1. SnGe$_6$S$_2$Se$_5$ (space group C2/m): PET-MAD-S 1.6 (machine-learned potential) formation energy -0.18 eV/atom
2. TaNb3Fe8 (space group R3m), spins ferromagnetic: mBEEF D(E) averaged from about 0.4 eV below to about 0.4 eV above E$_F$ 0.973 states/eV per atom, spin polarization ratio near the Fermi energy -8.36 %, largest atomic spin magnetic moment 2.098 μ_B
3. NiO$_2$ (space group Fm-3m): hybrid DFT (HSE06) (remark: doubtful: a missing or small moment may come from starting with too little spin, or none) calculated bandgap 0.00 eV
4. Cd$_2$Zn$_3$Ga$_3$ (space group R32), +1% biaxial strain in the (0001) plane: DFT-PBEsol (remark: doubtful) D(E) averaged from about 0.2 eV below to about 0.2 eV above E$_F$ 0.343 states/eV per atom, strain energy per atom 0.434 meV/atom
5. Eu2CuAu3Ge4 (space group C222): BEEF-vdW net magnetization 1.38 Bohr magnetons per atom
6. Nb2CuAl3 (space group R-3m): DFT (r2SCAN) ρ 6.064 g/cm3, mean nearest-neighbour (NN) spacing 2.619 Å, length of lattice vector a 5.127 Å, lattice constant c 11.92 Å, mean distance d$_{avg}$ of the 6 nearest atoms from the Cu site 2.477 Å
7. HgPb3Se2Te2 (space group R3m): PET-MAD-S 1.6 (machine-learned potential) (remark: without LO-TO splitting) highest Γ-point phonon frequency 137 cm⁻¹
8. C$_{23}$H$_{25}$NO$_4$ (space group P-1), at 1 GPa: HISS calculated bandgap 2.83 eV
9. theta-Al$_2$Cu: EAM (force field) B$_0$ 134 GPa [experiment: bulk modulus 117 GPa (powder, equation of state fit)]
10. AuAgBr5 (space group C2/m), -1.6% biaxial strain in the (100) plane: rev-vdW-DF2 D(E) averaged from about 0.2 eV below to about 0.2 eV above E$_F$ 0.355 states/eV per atom, strain energy per atom 2.701 meV/atom, ⟨σ$_∥$⟩ (tension positive) -0.859 GPa
11. Ni$_5$B$_2$ (space group Cmmm): rVV10 net magnetization 0.15 Bohr magnetons per atom
12. ZnSnO3 (space group R32), on the lattice of ZnPbO3: DFT (r2SCAN) mean nearest-neighbour (NN) spacing 2.070 Å, mean distance d$_{avg}$ of the 6 nearest atoms from the Sn site 2.121 Å
13. CaMgPH (space group R-3m): DFT-PBEsol (remark: without LO-TO splitting) highest Γ-point phonon frequency 1129 cm⁻¹
14. GdAgGe (space group P6$_3$/mmc): PET-OMat-S (machine-learned potential) B$_0$ 73 GPa
15. ScHfNO$_2$ (space group I2$_1$2$_1$2$_1$): hybrid DFT (HSE06) length of lattice vector a 5.359 Å, cell length b 5.670 Å, lattice constant c 7.989 Å, ρ 7.372 g/cm3, mean nearest-neighbour (NN) spacing 2.064 Å
16. Y$_2$CrAlO$_6$ (space group P4/mmm): AM05 (remark: not the ground state) largest atomic spin magnetic moment 2.602 μ_B